Simulation summary

With PBEsol, we obtain for MnLi$_2$SiSe$_4$ (No. 121) (biaxially strained by +0.75% in the (001) plane) a mean electron effective mass of 1.40 electron masses.
With PBEsol, we obtain for Zn$_6$NbMn (No. 123) an elastic constant C13 of 99.62 GPa, an elastic constant C33 of 190.9 GPa, an elastic constant C44 of 95.17 GPa, a largest spin moment on one atom of 2.532 μB, a Poisson's ratio (Hill average) of 0.259 and a longitudinal speed of sound in a polycrystal of 5.237 km/s.
Calculations on VNb$_3$O$_8$ (No. 47) (ε_[100] = -2.4%, uniaxial) with r²SCAN yield a volume of 11 Å³ per atom.
Calculations on C$_6$N$_6$O$_3$ (No. 4) with PBEsol+D3 yield a mean electron effective mass of 2.77 electron masses.
Calculations on Ni$_8$Y$_2$SiGe (No. 71) (biaxially strained by +2% in the (001) plane) with SCAN+rVV10 yield a computed band gap of 0.0 eV.
With WC, we obtain for Ga$_2$TiZn (No. 123) a bulk modulus of 119 GPa.
Calculations on RhZnTe (No. 216) with SOGGA yield a volume of 19 Å³ per atom.
Calculations on C4H16B5NO11 (P1) (+1.5% biaxial strain in the (001) plane) with SevenNet-0+D3(BJ) (machine-learned potential) yield a volume of 9 Å³ per atom. When unstrained C4H16B5NO11 (P1) is measured, the volume is 9.50 Å³/atom (120 K, diffraction).
Calculations on Li$_2$SiSeO$_6$ (No. 146) (fixed Li$_2$SiTeO$_6$ cell) with mBEEF yield a mean electron effective mass of 0.80 electron masses.
Calculations on AgTi$_2$ (No. 139) (ε_[100] = +0.75%, uniaxial) with EAM (force field) yield a volume of 18 Å³ per atom.
Calculations on Ni$_5$Co$_7$ (No. 25) with MACE-MPA-0 (machine-learned potential) yield a formation energy of 0.0 eV per atom.
Calculations on CH6F6N3Bi (R-3m) with HSE06+D3 yield a computed band gap of 2.4 eV.
Calculations on Lu2AsTe (P63/mmc) with PBEsol yield a formation energy of -1.4 eV per atom.
Calculations on In3GaPAs3 (Cm) with HSEsol yield a computed band gap of 0.5 eV.
Calculations on tetragonal Cd4SSeTe2 (P-4m2, No. 115) with LDA yield a formation energy of -0.5 eV per atom.
With PBEsol, we obtain for MoCrN$_2$ (No. 123) a density of states within about 0.2 eV of the Fermi level of 0.735 states/eV per atom, a mean Fermi velocity of 3.775 10⁵ m/s, a spin polarisation near the Fermi level of 7.94 % and a largest spin moment on one atom of 2.259 μB.
With EAM (force field), we obtain for triiron aluminide (Fe$_3$Al) (No. 225) a volume of 13 Å³ per atom.
With HSE06, we obtain for corundum-type gallia a mean electron effective mass of 0.26 electron masses. Experiment gives Ga2O3 (alpha (corundum, rhombohedral), R-3c) an electron mass of 0.297 m_e (film, in the basal plane, infrared ellipsometry).
With HSE06, we obtain for LaMn3O4 (Pm-3n) an elastic constant C44 of 17.32 GPa, a largest spin moment on one atom of 4.160 μB, a Poisson's ratio (Hill average) of 0.380, a longitudinal speed of sound in a polycrystal of 5.711 km/s, a transverse speed of sound in a polycrystal of 2.516 km/s and an elastic Debye temperature of 356.9 K.
With SCAN+rVV10, we obtain for GaInCd$_2$Ag$_2$ (No. 6) ((001) in-plane biaxial strain of +3.6%, no out-of-plane cell relaxation) a computed band gap of 0.0 eV.
Calculations on anatase-type stannic oxide with HSE06 yield a computed band gap of 3.4 eV. Experiment gives SnO2 (rutile, P42/mnm) a band gap of 3.5 eV.
With LDA, we obtain for GaPb$_2$NaO$_4$ (No. 121) a formation energy of -1.5 eV per atom.
With HSEsol, we obtain for CrTlCs$_2$F$_6$ (No. 225) a Poisson's ratio (Hill average) of 0.338, a longitudinal speed of sound in a polycrystal of 3.308 km/s, a transverse speed of sound in a polycrystal of 1.638 km/s and an elastic Debye temperature of 205.7 K.
Calculations on Bi$_2$NiCoIn$_2$ (No. 160) with BEEF-vdW yield a formation energy of 0.1 eV per atom.
With WC, we obtain for Al$_4$PAs$_3$ (No. 38) a mean electron effective mass of 0.30 electron masses.
With N12, we obtain for NbTi$_3$C$_2$N$_2$ (No. 166) a formation energy of -1.2 eV per atom.
Calculations on Ti4SnS10 (C2/m) with HSE06+D3 yield a shortest distance from Ti to its first shell of neighbours of 2.355 Å and a longest distance from Ti to its first shell of neighbours of 2.523 Å.
With r²SCAN, we obtain for Y5PAs4 (Immm) (+1.6% biaxial strain in the (001) plane) a density of states within about 0.2 eV of the Fermi level of 0.072 states/eV per atom, an energy relative to the unstrained cell of 6.568 meV/atom and a mean in-plane stress, positive in tension of 2.682 GPa.
With optB88-vdW, we obtain for CrMo$_2$WC$_4$ (No. 44) (44% unlike-species pairs, Imm2 ordering) (remark: doubtful: it includes the strain energy of another functional's geometry) a formation energy of -0.2 eV per atom.
Calculations on Zn$_3$MgS$_3$Te (No. 156) (+2.25% [0001]/[1$\bar{1}$00] shear strain) with PBEsol0 yield a computed band gap of 1.9 eV.
With PET-MAD-S 1.6 (machine-learned potential), we obtain for SnNb$_2$ (No. 139) a volume of 19 Å³ per atom.
With r²SCAN, we obtain for Sn$_2$NiCu$_2$Ag$_3$ (No. 160) (at 12 gigapascals) a change in volume of -8.373 %.